Br substituting for S in orthorhombic PdS2 in Pbca (1 in 16) was studied in DFT-r2SCAN, where its mean density of states in a window of roughly ±0.4 eV centred on EF equals 0.219 states/eV per atom.
A 2D sheet of ZnGeBr₆ in R3, rhombohedral (2 layers) was studied in optB86b-vdW (remark: doubtful: the reference from which the result counts may be unsound), where its E_vac − E_VBM equals 7.0 eV.
Within DFT-PBEsol, zinc at a substitutional site (Zn_Ni) in Ni (1 in 27) is found to have a mean density of states in a window of roughly ±0.4 eV centred on EF of 1.471 states/eV per atom, a spin polarisation of the electronic states near the Fermi level of -63.32 % and a largest local spin magnetic moment μ_spin of 0.646 μB.
As measured, Ag (Fm-3m) has a mean surface energy of 1.14 J/m² (crystal-vapor). The (111) surface of Ag in Fm-3m (4.8 Å film) was studied in DFT (LDA), where its surface energy equals 1.3 J/m2.
RuNi3 in Pmmn was studied in PET-OMat-S (machine-learned potential), where its atomic volume equals 12 Å3/atom.
Within DFT-PBEsol, the (010) ordered ZnS₀.₈Se₀.₂ surface in Cm, monoclinic (7.7 Å film) is found to have an electron affinity of 3.6 eV.
Within DFT-PBEsol, zirconium palladium telluride (ZrPdTe₄) in C2/m, monoclinic is found to have a D_calc of 7.447 g/cc, an avg. NN distance rNN of 2.762 Å, a lattice parameter along the a axis of 14.20 Å, a unit-cell edge length b of 3.865 Å, a length of lattice vector c of 6.276 Å and an angle β between the conventional lattice vectors a and c of 113.6 degrees.
Experimentally, SnS1.25Se0.75 (alloy, P-3m1) has an optical gap of 1.71 eV (300 K, piezoreflectance). Within LAK, Sn4S5Se3 in Cm is found to have a calculated max. energy gap near EF of 1.099 eV and a calculated energy separation between the highest filled and lowest empty states of 1.099 eV.